{"formula": "AsBr₂Ca₃Cl", "sg": "P4/mmm, no. 123", "xc": "GGA-PBEsol", "ε(0)": 11.5}
{"formula": "Fe2AlGe", "sg": "Fm-3m", "xc": "SevenNet-0 (machine-learned potential)", "remark": "without LO-TO splitting", "ω_max(Γ) [cm-1]": 309}
{"formula": "BrCsF₆", "sg": "R3̄m, no. 166", "xc": "revTPSS", "ΔEf [eV atom⁻¹]": -1.48}
{"formula": "Bi₂Se₃", "sg": "P2₁/m, no. 11", "case": "(100)-plane biaxial strain: -4.5%, cell clamped out of plane", "measured": "unstrained Bi2Se3 (phase not stated): band gap = 0.3 eV (approximate value)", "xc": "r2SCANh+SOC", "calculated Eg [eV]": 0.78}
{"formula": "Ca4HgO5", "sg": "I4/m", "xc": "MACE-MPA-0 (machine-learned potential)", "remark": "without LO-TO splitting", "ω_max(Γ) [cm-1]": 371}
{"formula": "CdHg₅Se₂Te₄", "sg": "Cm, no. 8", "xc": "sX-LDA", "calculated Eg [eV]": 0.00}
{"formula": "AuKS", "sg": "Cmcm, no. 63", "measured": "a = 6.304, b = 7.85, c = 6.52 Å (diffraction, on the paper's own axes)", "xc": "GGA-PBEsol", "lattice parameter along the a axis [angstrom]": 6.251, "unit-cell edge length b [angstrom]": 7.865, "ρ [g/cm³]": 5.583, "⟨dNN⟩ [angstrom]": 2.601}
{"formula": "AuCu₄Rh", "sg": "F4̄3m, no. 216", "xc": "LAK", "ΔEf [eV atom⁻¹]": 0.04}
{"formula": "ordered Hf₀.₂₅Zr₁.₇₅Si", "sg": "Amm2, no. 38", "xc": "r²SCAN", "ρ [g/cm³]": 6.665, "⟨dNN⟩ [angstrom]": 2.759, "lattice parameter along the a axis [angstrom]": 5.274, "unit-cell edge length b [angstrom]": 9.359, "c-axis length [angstrom]": 9.381, "average distance between Hf and its 15 nearest neighbours [angstrom]": 3.206}
{"formula": "Al₂BaGaSi", "sg": "I4mm, no. 107", "xc": "r²SCAN", "ΔEf [eV atom⁻¹]": -0.35}
{"formula": "Be₂CdHgS₄", "sg": "I4̄, no. 82", "xc": "DD-r2SCANH", "calculated minimum direct band gap [eV]": 3.272}
{"formula": "Cu₃GeLa₂", "sg": "Pmm2, no. 25", "case": "fixed La₂Zn₃Ge cell", "xc": "SOGGA11", "electronic density of states near the Fermi level (within about 0.2 eV) [states/eV per atom]": 0.631}